DFT-r2SCAN predicts that orthorhombic B3V2(1 5 1) in Cmcm has a work function of 4.25 eV.
DFT-r2SCAN predicts that tetragonal CdPr2Si2(2 0 1) in P4/mbm has a work function of 3.54 eV.
DFT-r2SCAN predicts that the (01-18) surface of Fe4CoAl2 in R-3m has a work function of 4.14 eV.
r2SCAN+rVV10 predicts that the (20-1) surface of TiNb2Te6 in C2/m has a work function of 4.94 eV.
DFT-r2SCAN predicts that triclinic C4Hf4Zr(1 -2 0) in P-1 has a work function of 3.47 eV.
r2SCAN+rVV10 predicts that tetragonal Ta5W4(3 0 1) in I4/mmm has a work function of 4.93 eV.
When Y5Si3 (P63/mcm) is measured, the work function is 3.5 eV. r2SCAN+rVV10 gives the (0001) surface of Y5Si3 in P63/mcm a work function of 2.44 eV.
DFT-r2SCAN predicts that the (101) surface of Ta2V3C4 in C2/m has a work function of 3.67 eV.
DFT-r2SCAN predicts that orthorhombic IrO16Ru7(0 1 0) in Immm has a work function of 5.66 eV.
DFT-PBEsol gives monoclinic Ge3Hf3Ni(1 1 3) in C2/m (nonmagnetic calculation) a work function of 4.47 eV.
DFT-r2SCAN gives monoclinic Al2GeMn2(0 1 0) in C2/m a work function of 4.54 eV.
DFT-r2SCAN gives cubic NbReTa2(1 1 0) in Fm-3m a work function of 4.64 eV.
DFT-r2SCAN predicts that cubic C4SnTi3(2 1 1) in Pm-3m has a work function of 3.61 eV.
DFT-r2SCAN predicts that orthorhombic Co6Fe5Ge(1 0 0) in Immm has a work function of 4.86 eV.
DFT-r2SCAN gives orthorhombic CaFeO3(1 2 1) a work function of 5.82 eV.
DFT-r2SCAN predicts that orthorhombic Cu4LaSi2(0 1 0) in Cmmm has a work function of 2.34 eV.
DFT-r2SCAN gives monoclinic Co3Ge4(0 0 1) in C2/m a work function of 4.15 eV.
DFT-r2SCAN predicts that the (210) surface of TiFe in Pm-3m (no spin) has a work function of 3.95 eV.
DFT-r2SCAN gives cubic AlCuLiMg(1 1 0) in F-43m a work function of 3.54 eV.
DFT-r2SCAN predicts that tetragonal Sc2Si2Tc(2 0 1) in P4/mbm has a work function of 4.14 eV.
DFT-r2SCAN predicts that hexagonal In3Rh2Sc3(10-10) in P-62m has a work function of 4.00 eV.
DFT-PBEsol gives tetragonal LaOSn(1 0 0) in P4/nmm a work function of 2.72 eV.
DFT-r2SCAN gives monoclinic Sc3Se2Te2(1 0 1) in C2/m a work function of 3.87 eV.
DFT-r2SCAN gives the (110) surface of Mo2NiP in C2/m (no spin) a work function of 4.01 eV.